Ga2In2PSb3 in R3m / MACE-MPA-0 (machine-learned potential) / lowest optical phonon frequency at Γ (imaginary shown as negative): 32.14 cm^-1
rhombohedral BaSnPCl in R3m / GGA-PBE (remark: doubtful) / average electron effective mass: 0.31 m₀
rhombohedral Co3NiGeSi3 in R3, under +0.75% shear between [11-20] and [1-100] / GGA-PBEsol / density of states within about 0.2 eV of the Fermi energy: 0.392 states/eV per atom / strain energy per atom: 0.214 meV atom⁻¹ / shear stress: 0.818 GPa
orthorhombic ScVSi2 in Pmn21, (001)-plane biaxial strain: +2% / PET-MAD-S 1.6 (machine-learned potential) / volume: 15.7 Å3/atom
monoclinic AlNbO4 in P21 / GGA-PBE (remark: doubtful) / hole eff. mass (directional harmonic avg.): 2.045 m₀
rhombohedral Sn5Ge4Si in R3m / SevenNet-l3i5 (machine-learned potential) (remark: without LO-TO splitting) / ω_max(Γ): 297 cm^-1
orthorhombic TiSO5 in Pnma / MACE-MPA-0+D3(BJ) (machine-learned potential) / volume: 14.0 Å3/atom [experiment: volume 12.95 Å³/atom (298 K, diffraction)]
tetragonal BaAl2ZrO6 in P4/mmm / r²SCAN / volume: 10.5 Å3/atom
cubic Si3C5 in P-43m, (001)-plane biaxial strain: -0.75% / PBE+D3 / volume: 9.1 Å3/atom
hexagonal WO2 in P63/mmc / PBE+D3(BJ) / volume: 11.6 Å3/atom [experiment: WO2 (P21/c): volume 11.09 Å³/atom (diffraction)]
AgCo in P-6m2 / MACE-MPA-0 (machine-learned potential) / elastic stiffness c44: 34.65 GPa
rhombohedral CdZnTe2 in R3m, under 1 GPa pressure / mBJ / theoretical lowest direct bandgap: 1.835 eV
geikielite (MgTiO3), under 2.5 GPa pressure / TASK (remark: doubtful) / hole eff. mass (directional harmonic avg.): 2.542 m₀
orthorhombic PdPt2Ni in Pmmm / GGA-PBE / net magnetization: 0.43 μ_B/atom
trigonal SrZn2Sb2 in P-3m1, +3% axial strain along [11-20] at fixed cross-section / GGA-PBEsol (remark: doubtful) / density of states within about 0.2 eV of the Fermi energy: 0.056 states/eV per atom
orthorhombic Zr2MoWSi8 in C222 / GGA-PBE / E_f: -0.42 eV/atom